Calculated properties

## Ga2AlAs3 (space group No. 44)
GGA-PBEsol results
mean atomic volume: 22.8 Å^3/atom

## Mo2CSi (space group No. 166)
vdW-DF-cx results
calculated band gap: 0.00 eV

## Cs2AgSbCl6 double perovskite
GGA-PBEsol results
lowest optical-branch frequency at the BZ center (negative for an imaginary mode): 21.85 1/cm
average ε∞: 4.869
zero-frequency electronic refractive index (directional average): 2.207
ne − no: 0.000

## Li2CuAs (space group No. 225)
PET-MAD-S 1.6 (machine-learned potential) results
ΔHf: -0.35 eV per atom

## RbMn2AsSe (space group I-4m2)
GGA-PBEsol results
remark: not the ground state
density: 4.292 g cm⁻³
mean nearest-neighbour (NN) spacing: 2.580 angstrom
lattice parameter a: 4.641 angstrom
lattice parameter c: 12.55 angstrom
mean distance between the manganese site and the 3 closest atoms: 2.422 angstrom

## Y3TaO7 (space group C2221)
GGA-PBEsol results
lattice parameter a: 7.465 angstrom
cell length b: 10.44 angstrom
lattice parameter c: 7.398 angstrom
density: 6.448 g cm⁻³
mean nearest-neighbour (NN) spacing: 2.088 angstrom
minimum Ta–neighbor distance d_min: 1.928 angstrom
measured: a = 7.424, b = 10.476, c = 7.452 Å (diffraction, on the paper's own axes)

## 1T-TiSe2 (space group No. 164), at 1.5 GPa
optB88-vdW results
remark: without LO-TO splitting
highest optical phonon frequency at Γ: 294 1/cm

## GeBi3SbTe7 (space group No. 156), -3% (0001) biaxial strain
rev-vdW-DF2 results
remark: doubtful: the gap is so narrow that the bands may be inverted
conduction-band effective mass: 0.16 m0

## Ga3AlAs3Sb (space group No. 156), +2.4% (10-10) biaxial strain
GGA-PBEsol results
strain energy per atom: 10.29 meV per atom
mean in-plane stress (negative in compression): 2.915 GPa

## PbGeCO6 (space group No. 3)
SevenNet-0+D3(BJ) (machine-learned potential) results
mean atomic volume: 14.3 Å^3/atom

## SrSe (space group Fm-3m)
HSE06@PBE results
calculated smallest direct gap: 3.655 eV
measured: smallest direct gap = 4.47 eV (NaCl type, single crystal, 2 K, direct gap at X point)

## HfSiZr2O8 (space group No. 121)
MACE-MPA-0 (machine-learned potential) results
mean atomic volume: 11.0 Å^3/atom

## HfVS4 (space group No. 187), +0.8% (0001) biaxial strain
DFT-LDA results
electronic density of states near the Fermi level (within about 0.2 eV): 0.425 states/eV per atom
DOS spin polarization near EF: -50.69 %
highest spin moment of any atom: 0.639 Bohr magnetons

## HfV3O8 (space group No. 71)
GGA-PBE results
density: 5.961 g cm⁻³
mean nearest-neighbour (NN) spacing: 1.945 angstrom
lattice parameter a: 5.927 angstrom
cell length b: 6.526 angstrom
lattice parameter c: 6.615 angstrom
mean distance between the vanadium site and the 6 closest atoms: 1.946 angstrom

## LaFeO3 (space group R-3c), spins ferromagnetic
MS2 results
magnetization M: 0.20 μ_B/atom
measured: LaFeO3 (orthorhombic perovskite, Pnma): saturation moment per atom = 0.0088 μB (single crystal, in a saturating field, weak ferromagnetic moment of canted antiferromagnet, bulk)

## NiCu5Al2 (space group No. 166)
EAM (force field) results
mean atomic volume: 13.1 Å^3/atom

## Na5MnO4 (space group No. 31)
PBE+U results
ΔHf: -1.68 eV per atom

## TaWCo6 (space group P-6m2), +1% biaxial strain in the (10-10) plane
MACE-MPA-0 (machine-learned potential) results
strain energy per atom: 3.238 meV per atom
mean in-plane stress (negative in compression): 4.270 GPa

## Co3NiSi8 (space group No. 12), +3% (100) biaxial strain
WC results
electronic density of states near the Fermi level (within about 0.4 eV): 0.292 states/eV per atom

## Sn3SSe2 (space group No. 164), at 4.5 GPa
MACE-MPA-0 (machine-learned potential) results
lowest optical-branch frequency at the BZ center (negative for an imaginary mode): 65.56 1/cm

## VCr2AlO6 (space group No. 146), +1% (0001) biaxial strain
HSEsol results
remark: not the ground state
highest spin moment of any atom: 2.513 Bohr magnetons

## MgLuIn3Tl3 (space group No. 115)
GGA-PBE results
electronic density of states near the Fermi level (within about 0.2 eV): 0.536 states/eV per atom

## Ag (space group No. 225), uniaxially strained by +3.6% along [110], zero transverse strain
GGA-PBE results
mean nearest-neighbour (NN) spacing: 2.933 angstrom
shortest bond length from Ag to its first coordination sphere: 2.933 angstrom
distance from silver to the furthest atom in its first coordination sphere: 3.039 angstrom

## KLa2TaO6 (space group No. 99)
GGA-PBE results
calculated band gap: 2.07 eV